## Pu(SeO3)2 [P2_1/c]
hybrid DFT (HSE06) results
calculated band-gap energy: 2.72 eV

## YRu2Ge3 [Cmcm]
DFT (r2SCAN) results
calculated band-gap energy: 0.00 eV

## AgF [I4/mmm]
hybrid DFT (HSE06) results
calculated band-gap energy: 1.06 eV
measured: AgF (Fm-3m): band gap 2.8 eV (4.8 K)

## Mo2Mn21C6 [Fm-3m]
DFT (r2SCAN) results
calculated band-gap energy: 0.00 eV

## NpOBr4 [I4/m]
hybrid DFT (HSE06) results
calculated band-gap energy: 1.75 eV

## Na3In3GeO8 [R-3m]
DFT (r2SCAN) results
calculated band-gap energy: 2.77 eV

## AmZnSbO [P4/nmm]
DFT (r2SCAN) results
calculated band-gap energy: 0.00 eV

## HfMoAl [Imma]
DFT (r2SCAN) results
calculated band-gap energy: 0.00 eV

## Sc2B3C2 [Cmmm]
DFT (r2SCAN) results
calculated band-gap energy: 0.00 eV

## (NH4)3Fe(PO3F)2F2 [P2_1/m]
hybrid DFT (HSE06) results
calculated band-gap energy: 4.24 eV

## Tl2SbOF5 [I4mm]
hybrid DFT (HSE06) results
calculated band-gap energy: 4.24 eV

## TbHoCl3 [C2/m]
hybrid DFT (HSE06) results
remark: 4f levels left out
calculated band-gap energy: 1.25 eV

## PaPtBe [P6_3/mmc]
DFT (r2SCAN) results
calculated band-gap energy: 0.00 eV

## Co6Ge2Si [Amm2]
hybrid DFT (HSE06) results
calculated band-gap energy: 0.00 eV

## RbKCd3O4 [Cm]
hybrid DFT (HSE06) results
calculated band-gap energy: 1.74 eV

## Na3PSe3S [R3c]
hybrid DFT (HSE06) results
calculated band-gap energy: 2.28 eV

## Cs2AuHCl6 [I4/mmm]
r2SCAN+rVV10 results
calculated band-gap energy: 1.92 eV

## YbZn2As2 [P-3m1]
hybrid DFT (HSE06) results
calculated band-gap energy: 0.66 eV

## AgCuAl2S4 [I-42m]
hybrid DFT (HSE06) results
calculated band-gap energy: 2.58 eV

## Mg2IrP [Amm2]
hybrid DFT (HSE06) results
calculated band-gap energy: 0.00 eV

## KLaSiS4 [P2_1/m]
hybrid DFT (HSE06) results
calculated band-gap energy: 3.54 eV

## Cs3TbDy2Se6 [C2/m]
hybrid DFT (HSE06) results
remark: 4f levels left out
calculated band-gap energy: 2.56 eV

## Sr3Co2O6 [C2/m]
hybrid DFT (HSE06) results
calculated band-gap energy: 2.49 eV

## C9H17NO2 [P-1]
hybrid DFT (HSE06) results
calculated band-gap energy: 6.66 eV